DFT results

* Sr2HfSnTe6 (P-3m1, no. 164), at 3 GPa: DFT (PBE) volume per atom 31.3 Å^3/atom
* Nb4TaN5 (R-3m, no. 166): DFT-LDA volume per atom 10.3 Å^3/atom
* CsLiO (Cmcm): DFT (PBE) volume per atom 27.6 Å^3/atom
* Ba3SnTi2O9 (Cmmm, no. 65): DFT (PBEsol) volume per atom 13.0 Å^3/atom
* FeBrCl (P4/nmm, no. 129): SevenNet-l3i5 (machine-learned potential) volume per atom 21.9 Å^3/atom
* fluorite-type BaCl2, +0.5% uniaxial strain along [001]: DFT-LDA volume per atom 30.7 Å^3/atom; vs experimental value: unstrained BaCl2 (Fm-3m): volume 32.95 Å³/atom (diffraction)
* Sc2InN3 (I4/mmm, no. 139), -2.25% uniaxial strain along [001]: DFT-LDA volume per atom 11.3 Å^3/atom
* Cs2HfVBr6 (P-3m1, no. 164): PET-OMat-S (machine-learned potential) volume per atom 33.5 Å^3/atom
* TaNbO5 (C2/m, no. 12), at 6 GPa: PET-OMat-S (machine-learned potential) volume per atom 13.9 Å^3/atom
* Mn2ZnCoGe2 (P-6m2): AM05 volume per atom 12.6 Å^3/atom
* HfWO5 (I4mm): DFT (PBE) volume per atom 19.6 Å^3/atom
* AuInSn (Amm2, no. 38), +1% uniaxial strain along [001]: DFT (PBEsol) volume per atom 24.0 Å^3/atom
* In2NiSn (P3m1, no. 156), at 2 GPa: MACE-MPA-0 (machine-learned potential) volume per atom 21.7 Å^3/atom
* WReS2Se2 (P3m1, no. 156): PBE+D3(BJ) volume per atom 18.2 Å^3/atom
* ScAlO3 (Cm, no. 8): SevenNet-l3i5 (machine-learned potential) volume per atom 10.8 Å^3/atom; vs experimental value: ScAlO3 (Pnma): volume 9.30 Å³/atom (283 K, diffraction)
* ZrSi2 (Fm-3m, no. 225): PET-OMat-S (machine-learned potential) volume per atom 20.6 Å^3/atom; vs experimental value: ZrSi2 (Cmcm): volume 16.79 Å³/atom (diffraction)